Simulation summary

Crystal	Space group	Case	Functional	Remark	Result	experiment
cubic iron hafnium manganese oxide Fe$_4$HfMnO$_8$	No. 216	-	DFT-PBE	not the ground state	formation energy -1.5 eV per atom	-
(11$\bar{2}$0)-oriented trigonal ordered Cd$_{0.5}$Zn$_{0.5}$S surface	No. 156	7.9 Å film	PBE+D3(BJ)	-	electron affinity 3.9 eV	-
orthorhombic rubidium manganese sulfide Rb$_2$MnS$_2$	No. 72	-	hybrid DFT (HSE06)	-	calculated largest spacing between adjacent energy levels near the Fermi level 2.801 eV; calculated occupied-unoccupied gap 2.801 eV; largest atomic spin magnetic moment 4.431 μ_B	-
(0001)-oriented α-quartz GeO$_2$ surface	-	9.6 Å film	DFT (LDA)	-	E$_{vac}$ − E$_{VBM}$ 8.6 eV	-
CdGeI4	Pm	-	PBE+D3(BJ)	-	average interlayer spacing 6.865 angstrom	-
tetragonal Zr$_4$CN$_3$	No. 123	neutral V$_\text{N}$ center (site 2 of 2), under +2.4% of biaxial strain in the (001) plane, 32-atom cell, from the pure elements	DFT-PBE	doubtful: it includes the strain energy of another functional's geometry	defect formation enthalpy ΔH$_f$ 3.7 eV	-
(11$\bar{2}$0)-oriented rhombohedral ordered Mg$_{0.75}$Zn$_{0.25}$S surface	No. 166	9.1 Å film	DFT-PBEsol	-	E$_{vac}$ − E$_{VBM}$ 5.1 eV	-
trigonal GeBi$_4$Te$_7$	No. 164	Si$_\text{Bi}$ center (site 2 of 2), 1 in 12	r2SCAN+rVV10	-	length of lattice vector a 4.333 angstrom; unit-cell parameter c 24.18 angstrom; average of the 6 shortest interatomic distances from the doping site 2.985 angstrom; relative change in volume per atom -1.623 %	-
tetragonal lithium aluminum oxide LiAlO$_2$	No. 92	Na$_\text{Li}$ center, 1 in 8	PET-OMat-S+D3(BJ) (machine-learned potential)	-	substitution energy E$_{sub}$ 1.0 eV	-
rhombohedral indium copper oxide InCu$_3$O$_2$	No. 166	Cl$_\text{O}$ center, 1 in 8	DFT-PBEsol	-	substitution energy E$_{sub}$ 1.2 eV	-
(001)-oriented tetragonal magnesium tantalum niobium oxide MgTaNbO$_6$ surface	No. 113	9.2 Å film	WC	doubtful: it includes the strain energy of another functional's geometry	specific surface energy 2.1 J m-2	-
(11$\bar{2}$0)-oriented rhombohedral BaSrCuO$_2$Br surface	No. 160	8.2 Å film	PBEsol+D3(BJ)	-	calculated VBM–CBM gap 1.6 eV	-
trigonal magnesium zinc oxide Mg$_2$ZnO$_3$	No. 164	Al$_\text{Zn}$ center, 25% Al	PBE+D3(BJ)	-	calculated largest spacing between adjacent energy levels near the Fermi level 0.418 eV; calculated occupied-unoccupied gap 0.000 eV	-
SrS	-	(110) film, about 8 Å thick	HSE06@PBE	-	E$_{vac}$ − E$_{VBM}$ 4.9 eV	-
monoclinic ordered Sn$_{0.5}$Ge$_{0.5}$O$_2$	No. 13	-	DFT-PBE	-	volume 11 Å3/atom	-
trigonal intermetallic Co$_2$Cu	No. 164	Zn$_\text{Co}$ center, 1 in 18	DFT-PBE	doubtful: it includes the strain energy of another functional's geometry	substitution energy E$_{sub}$ -0.1 eV	-
W4Se7Te	P3m1	neutral Te interstitial, 36-atom cell, from the pure elements	PET-OMat-S+D3(BJ) (machine-learned potential)	-	defect formation enthalpy ΔH$_f$ 2.9 eV	-
rhombohedral CoNiGe$_2$Si$_2$	No. 166	-	DFT-PBEsol	-	formation energy -0.4 eV per atom	-
ZnSiO3	C2/m	-	rigid-ion Morse (force field)	doubtful: it relaxed to a cell whose proportions differ from the given one's by over 8%	volume 11 Å3/atom	ZnSiO3 (C2/c): volume = 11.05 Å³/atom (diffraction)
trigonal HfAsI	No. 156	neutral V$_\text{As}$ center, under -1% of biaxial strain in the (0001) plane (on the ordered crystal's own axes), 27-atom cell, from the pure elements	PBE+D3(BJ)	doubtful	defect formation enthalpy ΔH$_f$ 3.1 eV	-
SiGe	P3m1	Sb substituting for Si, 1 in 18	PET-OMat-S (machine-learned potential)	-	substitution energy E$_{sub}$ 0.6 eV	-
Li3SrGaTe4	P-43m	neutral Ga-on-Te antisite, 36-atom cell, from the pure elements	PET-OMat-S (machine-learned potential)	-	defect formation enthalpy ΔH$_f$ 2.0 eV	-
monoclinic lanthanum lutetium fluoride LaLuF$_6$	No. 10	Hf$_\text{La}$ center, 1 in 4	PBE0	-	calculated largest spacing between adjacent energy levels near the Fermi level 7.459 eV; calculated occupied-unoccupied gap 2.260 eV; total spin moment m$_s$ of the cell 1 μ_B; largest atomic spin magnetic moment 0.376 μ_B	-
orthorhombic intermetallic MgAl$_2$	No. 65	neutral V$_\text{Al}$ center (site 2 of 3), 36-atom cell, Mg-rich	DFT-PBEsol	doubtful: it includes the strain energy of another functional's geometry	defect formation enthalpy ΔH$_f$ 0.8 eV	-
tetragonal ZrSiTe	No. 129	2D form, 1 layer	r2SCAN+D3(BJ)	doubtful	electron work function 4.9 eV	-
In4Al2As3Sb3	P3m1	neutral Sb-on-In antisite (site 1 of 4), 36-atom cell	HSEsol	doubtful: the step to a band edge, which was taken from another method's bands, may not hold here	calculated occupied-unoccupied gap 0.000 eV	-
(110)-oriented body-centered cubic Mo surface	-	11.2 Å film	r2SCAN+SOC	doubtful: it includes the strain energy of another functional's geometry	specific surface energy 3.1 J m-2	Mo (Im-3m): mean surface energy = 2.6 J/m²
tetragonal copper indium tin phosphide CuInSn$_2$P$_4$	No. 82	neutral V$_\text{Sn}$ center (site 1 of 2), 32-atom cell, from the pure elements	PW91	doubtful: it includes the strain energy of another functional's geometry	defect formation enthalpy ΔH$_f$ 3.1 eV	-
monoclinic cadmium tin oxide CdSn$_2$O$_3$	No. 12	Cl$_\text{O}$ center (next to 1 Cd and 3 Sn), 1 in 18	PBEsol+D3(BJ)	-	calculated largest spacing between adjacent energy levels near the Fermi level 0.767 eV; calculated occupied-unoccupied gap 0.000 eV	-
monoclinic CrCl$_3$	-	2D form, 2 layers	DFT (LDA)	-	magnetization M 0.8 μB/atom	-
In2Al2P3As	Pm	neutral Al vacancy (next to 1 As and 3 P), 32-atom cell, from the pure elements	DFT-PBEsol	-	defect formation enthalpy ΔH$_f$ 3.0 eV	-
In3GaSbP3	Amm2	-	DFT-PBEsol	-	polycrystalline shear modulus in the Voigt-Reuss-Hill approximation 31.54 GPa; isotropic Young's modulus in the Voigt–Reuss–Hill (VRH) scheme 81.00 GPa; maximum zone-centre phonon frequency ω$_{max}$ of the modelled cell 322.4 cm^-1; formation energy referenced to the Amm2 phases of In$_3$GaSb$_4$ and In$_3$GaP$_4$ 16.02 meV/atom; Poisson's ratio ν$_H$ in the Hill approximation 0.284; estimated Vickers hardness (empirical correlation) 4.763 GPa	-